Computed values

orthorhombic ZnNi5Pt6(001) slab in Immm, 5.7 Å thick film | DFT-PBEsol | γ_surf 2.46 J/m^2
monoclinic MoNbS3Se in Cm, phosphorus-on-selenium substitution (P_{Se}) (next to 3 Mo), 1 of 6 replaced | r²SCAN+D3(BJ) (remark: doubtful: two programs disagree under rVV10) | M_tot per cell 1.68 μ_B
wolframite-type NbScO4 in P2/c | DD-r²SCANH | calculated widest band gap in the vicinity of the Fermi level 5.875 eV | calculated electronic gap between occupied and empty levels 5.875 eV [measured: optical gap = 4.8 eV (from a fit with excitons, not a Tauc plot, at room temperature, by diffuse reflectance, on a powder)]
orthorhombic CuIr2Sc3(100) slab in Cmmm, 9.1 Å thick film | DFT-r2SCAN | γ_surf 1.60 J/m^2
tetragonal Ga2CuRh4Y in P4/mmm | r²SCAN+D3(BJ) | DOS within ~0.4 eV of EF 0.470 states/eV per atom
trigonal Sn5InAu3Ni3 in P3m1, neutral gold vacancy (V_{Au}) (site 2 of 3), simulation box of 36 atoms | DFT-r2SCAN | DOS within ~0.4 eV of EF 0.447 states/eV per atom
rhombohedral Fe17Y2 in R-3m | N12 | DOS within ~0.4 eV of EF 1.137 states/eV per atom | degree of spin polarisation around EF -23.32 % | largest local magnetic moment (spin contribution) 2.550 μ_B [measured: ordered moment = 1.94 μB (for Fe, 10 K, neutron powder diffraction)]
monoclinic Sn3Ge2SiN8 in Cm, neutral nitrogen vacancy (V_{N}) (site 6 of 6), 28-atom supercell, elemental reference states | DFT (LDA) (remark: doubtful: it includes the strain energy of another functional's geometry) | formation enthalpy 1.89 eV
orthorhombic TaLa2N3O(100) slab in Immm, 4.0 Å thick film | DFT-HSE06 | CBM depth below vacuum 1.19 eV
Y3Sc2InN6 in C2/m | PET-OMat-S (machine-learned potential) | GH 108.0 GPa | Hill-averaged Young's modulus 266.1 GPa | isotropic Poisson ratio (VRH) 0.232 | isotropic aggregate VP 7.359 km/s | vt (polycrystal) 4.349 km/s | Debye temperature (elastic) 603.1 K
monoclinic Al16P10SiAs5 in Cc, well-separated dopants | DFT (LDA) (remark: doubtful: it includes the strain energy of another functional's geometry) | energy change ΔE on forming the pair from isolated defects -0.052 eV
monoclinic ZnCd3S3Te in Cm | DFT-HSE06 | calculated minimum direct band gap 1.187 eV
orthorhombic HfSi2C3 in Imm2 | DFT-r2SCAN | GH 81.55 GPa | Hill-averaged Young's modulus 214.6 GPa | isotropic Poisson ratio (VRH) 0.316 | isotropic aggregate VP 6.966 km/s | vt (polycrystal) 3.613 km/s | Debye temperature (elastic) 526.0 K
hexagonal Zr6HfSc in P-6m2, molybdenum-on-zirconium substitution (Mo_{Zr}) (site 1 of 2), 1 of 18 replaced | DFT-r2SCAN | DOS within ~0.4 eV of EF 0.928 states/eV per atom
Sc4Pd2CuIn in R-3m, neutral Sc-on-Cu antisite, 32-atom cell | DFT-HSE06 | DOS within ~0.4 eV of EF 0.527 states/eV per atom
orthorhombic Cd4Sn4S4TeSe3 in Fmm2 | DFT-r2SCAN | average volume per atom 24.8 Å3/atom